First-principles data

Within PBEsol, tetragonal Si1 Y3 Zn2 (P4/mmm) is found to have a formation enthalpy of -0.45 eV/atom.
tetragonal Cr1 Hf1 N1 (P4/nmm) was studied in r2SCAN (remark: doubtful), where its formation enthalpy equals -1.14 eV/atom.
triclinic As3 Ba3 N8 O6 P3 (P1) was studied in PBEsol (remark: doubtful: the cell isn't fully relaxed), where its formation enthalpy equals -1.29 eV/atom.
tetragonal Mg1 Pd6 Ta1 (P4/mmm) was studied in PET-OMAD-S (machine-learned potential), where its formation enthalpy equals -0.58 eV/atom.
trigonal Al3 As2 P1 (P3m1) was studied in LDA, where its formation enthalpy equals -0.53 eV/atom.
rhombohedral Mg2 Zr3 (R-3m) was studied in r2SCAN, where its formation enthalpy equals 0.12 eV/atom.
trigonal Hf1 P2 Pd2 (P-3m1) was studied in r2SCAN, where its formation enthalpy equals -0.83 eV/atom.
rhombohedral C1 Ti1 Zr1 (R-3m) was studied in HSE06, where its formation enthalpy equals -0.72 eV/atom.
hexagonal Cu1 Hf1 Sn1 (P63mc) was studied in r2SCAN, where its formation enthalpy equals -0.29 eV/atom.
Within LDA, tetragonal Cu2 Li1 S4 V1 (P-42m) is found to have a formation enthalpy of -0.86 eV/atom.
orthorhombic Al1 B1 Ga3 P5 (Imm2) was studied in LDA, where its formation enthalpy equals -0.31 eV/atom.
Within r2SCAN, InSbSe2 (R-3m) is found to have a formation enthalpy of -0.32 eV/atom.
CuAu-ordered CuInS2 (P-4m2) was studied in PBEsol+D3(BJ), where its formation enthalpy equals -0.57 eV/atom. Experimentally, CuInS2 (I-42d) has a formation enthalpy of -222 kJ/mol (give or take 0.034, from 902 to 1,110 K, by Knudsen-cell mass spectrometry).
Within PBEsol, cubic Ag1 V3 (Pm-3n) is found to have a formation enthalpy of 0.25 eV/atom.
Within TPSS, tetragonal Au3 Cu1 (P4/mmm) is found to have a formation enthalpy of -0.03 eV/atom. As measured, Au3 Cu1 (phase not stated) has a formation enthalpy of -16.1 kJ/mol, or -0.0417 eV/atom (298 K).
tetragonal Br4 Cu1 In1 (I-4) was studied in r2SCAN, where its formation enthalpy equals -0.90 eV/atom.
Within HSE06, tetragonal Bi1 In3 Te4 (I4/mmm) is found to have a formation enthalpy of -0.28 eV/atom.
tetragonal Ag1 Au5 Cd2 (I4/mmm) was studied in PBEsol, where its formation enthalpy equals -0.14 eV/atom.
tetragonal Al1 Co2 Ta1 (P4/mmm) was studied in HSE06 (remark: doubtful: it includes the strain energy of another functional's geometry), where its formation enthalpy equals -0.15 eV/atom.
Within vdW-DF-cx, cubic Al1 Hf1 Li1 Pd1 (F-43m) is found to have a formation enthalpy of -0.57 eV/atom.
Within r2SCAN, rhombohedral B1 La2 (R-3m) is found to have a formation enthalpy of 0.06 eV/atom.
monoclinic Ca1 Pd3 Si6 Sr2 (C2/m) was studied in r2SCAN (remark: doubtful: it relaxed to a cell whose proportions differ from the given one's by over 8%), where its formation enthalpy equals -0.62 eV/atom.
Within r²SCAN+rVV10, monoclinic Al1 Ca1 Cl4 F2 In1 (C2) is found to have a formation enthalpy of -2.48 eV/atom.
Within PBEsol, Cs2LiOCl (P4/mmm) is found to have a formation enthalpy of -1.58 eV/atom.